SnTe8Ti2Zr [C2/m], uniaxial strain ε = -2.25% along [010]
functional: PBE+D3(BJ)
lattice constant a: 12.71 Å
lattice constant b: 7.638 Å
lattice constant c: 9.243 Å
density: 6.588 g/cm³
mean distance to the nearest neighbour: 2.792 Å
shortest distance from Sn to its first shell of neighbours: 2.938 Å

ordered Na0.5Li0.5Ta0.5Nb0.5O3 [R3], +1.5% isotropic strain within the (11-20) plane
functional: revPBE
energy relative to the unstrained cell: 3.069 meV/atom
mean in-plane stress, positive in tension: 2.584 GPa

AsHgMg2P [P3m1]
functional: PET-OMAD-S (machine-learned potential)
remark: without LO-TO splitting
highest zone-center phonon frequency: 284 cm⁻¹

Al2GaMn2Pb [P4mm]
functional: DFT (PBEsol)
density of states within about 0.2 eV of the Fermi level: 0.395 states/eV per atom
spin polarisation near the Fermi level: -17.44 %
largest spin moment on one atom: 2.113 μB

Zr3Ta3C4 [P-3m1], at 5 GPa
functional: DFT (PBE)
density of states within about 0.2 eV of the Fermi level: 0.432 states/eV per atom

hexagonal cesium magnesium chloride [P6_3/mmc], -3% isotropic strain within the (0001) plane
functional: DFT-LDA
lowest optical phonon at the zone centre (negative if imaginary): 48.83 cm⁻¹

Fe6MnPt [Cmmm], P = 4.5 GPa
functional: PW91
density of states within about 0.2 eV of the Fermi level: 0.912 states/eV per atom
spin polarisation near the Fermi level: 17.16 %
largest spin moment on one atom: 2.566 μB

ordered K0.5Li0.5Ta0.5Nb0.5O3 [R3]
functional: PW91
remark: doubtful: it includes the strain energy of another functional's geometry
formation energy: -2.69 eV per atom

Mo2W [Fmmm], uniaxial strain ε = +2% along [010]
functional: MACE-MPA-0 (machine-learned potential)
volume: 15.9 Å³ per atom

Ru3Ga2Sb2 [C2/m]
functional: PET-OMat-S (machine-learned potential)
shear modulus (Hill average): 37.61 GPa
Young's modulus (Hill average): 100.4 GPa

ordered Sn0.125Ge0.125Si0.75 [R3m]
functional: DFT-LDA
elastic Debye temperature: 465.9 K

GeC [P3m1], -4.5% biaxial strain in the (0001) plane
functional: DFT (PBEsol)
hole mass (harmonic mean over directions): 0.486 m_e
energy relative to the unstrained cell: 81.87 meV/atom
mean in-plane stress, positive in tension: -26.69 GPa

HfSnSi2O8 [Pmmm]
functional: DFT (PBEsol)
transverse speed of sound in a polycrystal: 4.203 km/s
elastic Debye temperature: 642.8 K

AsI3 [R-3], at 1 GPa
functional: SevenNet-0+D3(BJ) (machine-learned potential)
remark: without LO-TO splitting
highest zone-center phonon frequency: 186 cm⁻¹
measured: AsI3 (R-3) at ambient pressure: highest zone-centre phonon = 216 cm⁻¹ (solid-state vibrational spectra)

ordered Ge0.8Sn0.2Se [R-3m]
functional: MACE-MPA-0 (machine-learned potential)
volume: 23.6 Å³ per atom

Li3PS2Se2 [P-42m], Cmm2 order with 57% unlike pairs
functional: DFT (PBE)
mean electron effective mass: 1.26 electron masses